When Ni₉Fe₂Mn (P4/mmm) (-0.8% biaxial strain in the (001) plane) is calculated with MEAM (force field), the volume is 11.2 Å³/atom.
When antiperovskite PbCa₃O is calculated with PBEsol, the ΔHf is -1.64 eV per atom.
When CaF2-type CoSi₂ (-0.8% biaxial strain in the (001) plane) is calculated with PBEsol, the density of states within about 0.2 eV of the Fermi energy is 0.338 states/eV per atom, the ⟨vF⟩ is 7.514 10⁵ m/s, the E(ε) − E(0) is 1.019 meV/atom and the average in-plane normal stress (+ tensile, − compressive) is -1.664 GPa.
When KNaMgF4 (I4mm) (-1.2% biaxial strain in the (001) plane) is calculated with SevenNet-l3i5 (machine-learned potential), the E(ε) − E(0) is 1.371 meV/atom and the average in-plane normal stress (+ tensile, − compressive) is -1.308 GPa.
When BaFe2HfO6 (R32) is calculated with r2SCAN, the largest on-site spin moment is 4.119 Bohr magnetons.
When TiHf₂O₆ (P3̄m1) is calculated with PBE, the calculated band gap Eg is 1.87 eV.
We ran PET-OMAD-S (machine-learned potential) on Co₃FeY₂B₄ (C222) and found that its volume is 11.5 Å³/atom.
When ZrTiGe2 (R-3m) (-1.6% uniaxial strain along [0001]) is calculated with revTPSS, the density of states within about 0.2 eV of the Fermi energy is 0.248 states/eV per atom.
We ran PBEsol on Hf₂BiKO₆ (Amm2) (at 10 GPa) and found that its longest Hf–neighbour distance in the first coordination sphere is 2.083 Å and its relative change in volume ΔV/V0 is -5.694 %.
When cubic perovskite NiKF₃ is calculated with PBEsol+U (remark: not the ground state), the volume is 12.8 Å³/atom.
We ran PET-OMat-S (machine-learned potential) on L10 PtZn (P4/mmm) (-2% biaxial strain in the (001) plane) and found that its E(ε) − E(0) is 6.809 meV/atom and its average in-plane normal stress (+ tensile, − compressive) is -3.812 GPa.
When TiZrO₄ (I4̄m2) (+1% uniaxial strain along [110]) is calculated with PBE0, the calculated band gap Eg is 4.41 eV. When unstrained TiZrO4 (alloy, Pbcn) is measured, the band gap is 3.65 eV (diffuse reflectance at room temperature).
We ran PBEsol on ZnMgSe₂ (R3m) and found that its elastic constant C13 is 35.64 GPa, its elastic constant C33 is 96.36 GPa and its elastic constant C44 is 15.98 GPa.
When W₂RbO₆ (Fd3̄m) is calculated with PET-OMat-S (machine-learned potential), the volume is 16.0 Å³/atom.
When Mo4S7Se (Cm) (+1.6% biaxial strain in the (100) plane, other dimensions held) is calculated with PBE+D3(BJ), the calculated minimum vertical band gap is 1.223 eV.
When SnGeSi₂O₈ (P2/m) is calculated with WC, the electron effective mass is 0.29 m_e.
When MnSnSr₂O₆ (P4/mmm) is calculated with PBEsol (remark: not the ground state), the largest on-site spin moment is 2.768 Bohr magnetons.
When Fe3NiB4 (Pmn21) (+2.25% biaxial strain in the (100) plane, other dimensions held) is calculated with PBEsol, the mean NN distance is 1.963 Å, the minimum first-shell distance around B is 1.792 Å and the longest B–neighbour distance in the first coordination sphere is 1.806 Å.
When alpha-WP₂ is calculated with PET-OMat-S (machine-learned potential), the volume is 14.9 Å³/atom. As measured, it has a volume of 14.60 Å³/atom (diffraction).
We ran r2SCAN on TaW₃Ge₂Si₆ (C2/m) (remark: doubtful: it includes the strain energy of another functional's geometry) and found that its ΔHf is -0.20 eV per atom.
When ReMoS₄ (P6̄m2) is calculated with MACE-MPA-0 (machine-learned potential) (remark: doubtful: it includes the strain energy of another functional's geometry), the ΔHf is -0.59 eV per atom.
When TlIr₂Li (P6₃/mmc) (on the lattice of LiCo2Tl) is calculated with PBE, the density of states within about 0.2 eV of the Fermi energy is 0.808 states/eV per atom.
We ran PBE on HgIr₄Zr (F4̄3m) and found that its density of states within about 0.2 eV of the Fermi energy is 0.884 states/eV per atom.
We ran PBE on a 2D form of NbWS₄ and found that its density of states within about 0.2 eV of the Fermi energy is 0.444 states/eV per atom.